Computed values

formula & space group & system & functional & remark & result & observed \\
\hline
MgCo2Mn2O8 & #44 & - & Boltzmann equation in r2SCAN+U & without scattering by spins & ratio of the best direction's lattice thermal conductivity to the worst's at 300 K by the Boltzmann equation in r2SCAN+U 1.16; lattice thermal conductivity in its worst direction at 300 K by the Boltzmann equation in r2SCAN+U 41.69 W/(m K); mean lattice thermal conductivity in r2SCAN+U at 300 K 44.13 W/(m K) & - \\
BaY2Te4 & #62 & - & HSE06 hybrid DFT & - & calculated least direct gap 1.41 eV & - \\
YFe4Al & #216 & - & r2SCAN, at 300 K with vibrations & - & volume at 300 K with vibrations by r2SCAN 15.18 Å³ per atom & - \\
ZnAlAsSe & #160 & - & r2SCAN meta-GGA & - & calculated band gap 2.00 eV & - \\
haydeeite (Cu3Mg(OH)6Cl2) & - & - & r2SCAN+U & - & volume 10.8 Å³/atom & volume 10.88 Å³/atom (293 K, diffraction) \\
orthorhombic MnCoSi & - & - & r2SCAN meta-GGA & - & density 6.54 g/cm³; energy above competing phases -12 meV/atom; cohesive energy 4.66 eV/atom; states at Fermi level 0.20 per eV per atom & - \\
Zr2TiN & #71 & - & r2SCAN meta-GGA & - & volume 16.9 Å³/atom & - \\
GeSi2S6 & #15 & - & phonons at Γ and the response to a field (r2SCAN+rVV10) & - & static permittivity, as AMSET was given it 8.1; polar phonon's effective energy 40 meV & - \\
ZnSc2S4 & Fd-3m & - & r2SCAN meta-GGA & - & lattice thermal conductivity along a at 300 K by the Boltzmann equation in r2SCAN 8.98 W/(m K); lattice thermal conductivity along b at 300 K by the Boltzmann equation in r2SCAN 8.98 W/(m K); lattice thermal conductivity along c at 300 K by the Boltzmann equation in r2SCAN 8.98 W/(m K); free path beyond which half of the heat is carried at 300 K by the Boltzmann equation in r2SCAN 130.3 nm; mean lattice thermal conductivity with one isotope of each element at 300 K by the Boltzmann equation in r2SCAN 9.08 W/(m K); share of the heat-carrying phonons' scattering that is by four-phonon collisions at 300 K by the Boltzmann equation in r2SCAN 6.3 % & - \\
MgGa2SnN4 & #121 & - & PBEsol, with the gap widened to HSE06's & - & electronic permittivity with the gap widened to HSE06's 5.5; static permittivity with the gap widened to HSE06's 10.0 & - \\
Ca2Cu12Zn5 & R-3m & - & r2SCAN meta-GGA & - & formation energy -0.12 eV/atom & - \\
RbIn & #166 & - & r2SCAN+rVV10 & - & density 3.18 g/cm³; energy above competing phases 59 meV/atom; cohesive energy 1.90 eV/atom; states at Fermi level 0.53 per eV per atom & - \\
Ti4WC5 & #166 & - & Eliashberg theory (on r2SCAN's linear response, with PBEsol's spin-orbit correction) & - & Sommerfeld coefficient γ in r2SCAN, with any correction for spin-orbit coupling 7.42 mJ/(mol K²); superconducting temperature by anisotropic Eliashberg theory in r2SCAN, with any correction for spin-orbit coupling 5.4 K; electron-phonon coupling λ 0.61; superconducting temperature by isotropic Eliashberg theory in r2SCAN, with any correction for spin-orbit coupling 3.8 K; spread of the superconducting gap over the Fermi surface in r2SCAN, with any correction for spin-orbit coupling 107 %; London penetration depth without defects in r2SCAN, with any correction for spin-orbit coupling 63 nm & - \\
InSbTe3 & #160 & - & strained cells' stresses (r2SCAN+rVV10) & - & longitudinal modulus, as AMSET was given it 45 GPa & - \\
MgCd2ZnSe4 & #82 & - & r2SCAN+rVV10 & - & density 5.00 g/cm³; energy above competing phases 12 meV/atom; cohesive energy 3.05 eV/atom & - \\
AgCuCdSiTe4 & #82 & temperature: 600, bands: hse06, carriers: electrons, doping: 19 & strained cells' stresses (r2SCAN) & - & longitudinal modulus, as AMSET was given it 73 GPa & - \\
grumiplucite (Bi2HgS4) & - & - & r2SCAN+rVV10 & - & shear modulus 15 GPa; Young's modulus 39 GPa & - \\
wurtzite CdTe & P63mc & - & r2SCAN+rVV10 & - & density 5.75 g/cm³; energy above competing phases -285 meV/atom; cohesive energy 2.43 eV/atom & density 5.9 g/cm³ (wurtzite, 300 K); CdTe (F-43m): cohesive energy 97 kcal/mol, or 2.1 eV per atom \\
Hf3GaN & #63 & - & r2SCAN meta-GGA & - & ratio of the second-greatest to the greatest of the three principal plasma energies 0.60; share of sunlight that a flat surface absorbs 48 %; transmittance of daylight through a film 200 nm thick 0.00 %; plasmonic quality −ε1/ε2 at 555 nm 0.00; reflectance at 555 nm 49 %; contrast of the reflectance between polarisations at 555 nm 4 points & - \\
Cu11V6O26 & P-1 & - & r2SCAN+U & - & free path beyond which half of the heat is carried at 300 K by the Boltzmann equation in r2SCAN+U 21.5 nm; share of the heat-carrying phonons' scattering that is by four-phonon collisions at 300 K by the Boltzmann equation in r2SCAN+U 16.0 % & - \\
CaNi3Zn2 & P6/mmm & - & r2SCAN meta-GGA & - & resistivity at 300 K of a square wire 8 nm wide in r2SCAN, with any correction for spin-orbit coupling 9.5 μΩ cm; Drude lifetime of the electrons at 300 K 18.5 fs; phonon-limited resistivity at 77 K by Ziman's formula in r2SCAN, with any correction for spin-orbit coupling 1.83 μΩ cm; plasma energy in r2SCAN 4.85 eV; rise of the phonon-limited resistivity with temperature at 300 K in r2SCAN, with any correction for spin-orbit coupling 0.359 % per K; ratio of the highest to the lowest resistivity by direction in r2SCAN, with any correction for spin-orbit coupling 4.88 & - \\
VNi2P3 & Pmc21 & - & r2SCAN meta-GGA & - & density 5.94 g/cm³; energy above competing phases 42 meV/atom; cohesive energy 4.61 eV/atom; states at Fermi level 0.44 per eV per atom & - \\
Mg2VN3 & #36 & - & HSE06 with spin-orbit coupling & - & density-of-states mass of the n side's electrons 1.49 mₑ; calculated excess of its least direct gap over that gap 0.36 eV & - \\
Sc5O7 & #12 & - & r2SCAN meta-GGA & - & phonon-limited resistivity at 300 K along the best direction 27.27 μΩ cm & - \\
Sr2Ca2Bi2O & I4/mmm & gap: HSE06, wavelength: 248, thickness: 500 & r2SCAN with independent particles and HSE06's gap & - & spread of the onset of absorption between polarisations 0.69 eV; absorption coefficient at 248 nm 97.41 per μm; limiting solar efficiency of a film 500 nm thick 27.7 %; electronic permittivity by independent particles 8.16 & - \\
Y2O2(O2) & C2/m & - & an optimally tuned hybrid (PBE-based) & - & tuned share of exact exchange at short range 34.1 %; spread of the Wannier function that it's tuned on 1.91 Å² & - \\
AgCuZnGeTe4 & #82 & - & r2SCAN meta-GGA & - & calculated band gap 0.42 eV & - \\
alpha-Bi2O2(SeO3) & - & gap: HSE06, wavelength: 589, thickness: 500 & r2SCAN with spin-orbit coupling, by independent particles and with the shift to HSE06's gap & - & spread of the onset of absorption between polarisations with spin-orbit coupling 0.13 eV; absorption coefficient at 589 nm with spin-orbit coupling 0 per μm; limiting solar efficiency of a film 500 nm thick with spin-orbit coupling 0.2 %; electronic permittivity by independent particles with spin-orbit coupling 4.82; Abbe number with spin-orbit coupling 18.7 & - \\
CuInSiTe4 & #82 & - & r2SCAN+rVV10 & - & volume 30.0 Å³/atom & - \\
Bi6Zn2Ru8O27 & C2 & - & r2SCAN meta-GGA & - & density 8.14 g/cm³; energy above competing phases 44 meV/atom; cohesive energy 4.56 eV/atom; states at Fermi level 0.13 per eV per atom & - \\
Pt5Se4 & P21/c & - & r2SCAN meta-GGA & - & bulk modulus 144 GPa & - \\
ThCr2Si2-type LaCo2P2 & - & (001) surface & r2SCAN meta-GGA & - & surface energy 1.22 J/m2 & - \\